Simulation summary

D024 HfPd₃ by r²SCAN+rVV10, corrected for spin-orbit coupling => energy of formation -0.89 eV per atom [experiment: formation enthalpy = -354 kJ/mol (powder, direct synthesis calorimetry)]
Rh₂Si (Pnma) by BEEF-vdW, with its ensemble's spread => energy of formation -0.71 eV per atom